DFT results

TiGe2 in I4/mmm by PET-OMat-S (machine-learned potential) => volume 16.4 Å3/atom [observed: TiGe2 (Fddd): volume = 15.97 Å³/atom (diffraction)]
AmP in R-3m, No. 166 by hybrid DFT (HSE06) (remark: not the ground state) => net magnetization 0.00 μB per atom
Ru4Cu in I4/m by DFT (r2SCAN) => a-axis length 5.970 angstrom, c lattice constant 3.728 angstrom, ρ_calc 11.69 g/cm3, average nearest-neighbour interatomic distance 2.632 angstrom, min. Cu–1NN distance 2.634 angstrom, maximum first-shell bond length around copper 2.719 angstrom
CaCoNiSi2 in P42/mmc, No. 131 by MACE-MPA-0 (machine-learned potential) => volume 15.2 Å3/atom